Simulation summary

r²SCAN+rVV10 gives Al3 F12 H6 Na1 O2 [R-3m, no. 166] a net magnetization of 0.00 μB per atom.
an optimally tuned hybrid (PBE-based, with a spin-orbit correction) predicts that half-Heusler LiCdP [F-43m] has a calculated difference between the minimum direct gap and the fundamental gap with the optimally tuned hybrid functional of 0.00 eV.
r²SCAN+rVV10 gives KC8Br [P21/m] a net magnetization of 0.00 μB per atom.
HSE06 gives thorium diselenide (ThSe2) [P-62m, no. 189] a calculated VBM–CBM gap of 0.59 eV.
HSE06 gives mercurous sulphate (Hg2SO4) [P2/c, no. 13] a calculated minimum direct band gap of 4.25 eV, a mass density of 6.66 g/cm3 and an energy relative to competing phases of -91 meV atom⁻¹.
r2SCAN gives Cd3 Lu1 [Cmcm, no. 63] a net magnetization of 0.00 μB per atom.
HSE06+D3 predicts that As1 Mg3 Sb1 [C2/m, no. 12] has a calculated minimum direct band gap of 2.01 eV and a mass density of 3.63 g/cm3.
r²SCAN+rVV10 gives Cl13 Cu2 Rb3 Ti2 [Pmm2, no. 25] (gap: HSE06, wavelength: 589, thickness: 500) a calculated Kane energy at the minimum direct band gap of 0.01 eV.
r²SCAN+D4 predicts that C2N4SeS [Pc] has a net magnetization of 0.00 μB per atom.
r²SCAN+rVV10 gives Rb2 S4 Si1 Zn1 [I-42m, no. 121] a mass density of 3.38 g/cm3, an energy relative to competing phases of 56 meV atom⁻¹ and a cohesive energy (E_coh) of 3.74 eV atom⁻¹.
r²SCAN+rVV10 predicts that Ba2 Bi2 S3 Te2 [P-4m2, no. 115] has a calculated VBM–CBM gap of 0.43 eV.
r²SCAN+rVV10 predicts that Mo2 Sb3 Se4 [P3, no. 143] (without spin polarization) has an average volume per atom of 26.7 Å^3/atom.
r²SCAN linear response, Monte Carlo predicts that Ca1 Fe2 Se4 [I422, no. 97] has a Néel temperature from linear-response theory of 632 K.
PBE gives Au4 Zn1 [I4/m, no. 87] an average volume per atom of 17.4 Å^3/atom.
r2SCAN predicts that NaOCN [Cm] has a calculated VBM–CBM gap of 5.12 eV.
r2SCAN gives arsenopyrite-type OsAsS a mass density of 9.91 g/cm3, an energy relative to competing phases of 85 meV atom⁻¹ and a cohesive energy (E_coh) of 5.00 eV atom⁻¹. Experimentally, it has a density of 10.07 g/cm³ (arsenopyrite type, 298 K, X-ray density).
r2SCAN predicts that Cd1 Na1 Pb2 [P4/mmm, no. 123] has a mass density of 8.49 g/cm3, an energy relative to competing phases of 39 meV atom⁻¹, a cohesive energy (E_coh) of 2.06 eV atom⁻¹ and an electronic density of states at the Fermi level N(E_F) of 0.41 per eV per atom.
r²SCAN+rVV10 predicts that TlLuOS [R-3m] has a net magnetization of 0.00 μB per atom.
r2SCAN gives B2 Mo2 Ti1 [P4/mbm, no. 127] a mass density of 7.72 g/cm3, a cohesive energy (E_coh) of 6.35 eV atom⁻¹ and an electronic density of states at the Fermi level N(E_F) of 0.215 per eV per atom.
r2SCAN predicts that Nb1 Ru1 [P4/mmm, no. 123] has a ΔH_f of -0.23 eV atom⁻¹.
r2SCAN gives Ce3Ni7Al13Ge6 [R3m] an average volume per atom of 17.0 Å^3/atom.
r²SCAN+rVV10 with independent particles and HSE06's gap, at long wavelengths predicts that F2 O1 Te1 [P41, no. 76] (gap: HSE06, wavelength: 589, thickness: 500) has a static refractive index in the independent-particle approximation of 1.82 and an IPA birefringence Δn(0) in the static limit of 0.012.
r²SCAN+U gives Co1 F4 Li1 [Cc, no. 9] an average volume per atom of 10.5 Å^3/atom. Experiment gives Co1 F4 Li1 (P21/c) a volume of 10.65 Å³/atom (diffraction).
r2SCAN gives Al1 Li4 Nb1 O6 [C2, no. 5] a first-step Li extraction capacity of 88 mAh/g and a specific capacity for the first step of reduction by lithium of 66 mAh/g.